First-principles data

[TPSS] In3PAsSb (No. 44), -0.75% (001) biaxial strain: calculated electronic band gap = 0.00 eV
[PBE+D3] InAl2GaO6 (No. 146): effective mass of electrons = 0.30 m_0
[DFT-PBE] AlN: elastic stiffness coefficient c33 = 355.8 GPa, elastic stiffness coefficient c44 = 112.2 GPa; vs experiment: C33 = 388.5 GPa (single crystal, ultrasonic pulse-echo), C44 = 120 GPa (wurtzite, 300 K)
[r2SCAN+rVV10] Sc3PbB (No. 221), P = 6 GPa: mean atomic volume = 19.1 Å3/atom; vs experiment: Sc3PbB (Pm-3m) at ambient pressure: volume = 19.75 Å³/atom (diffraction)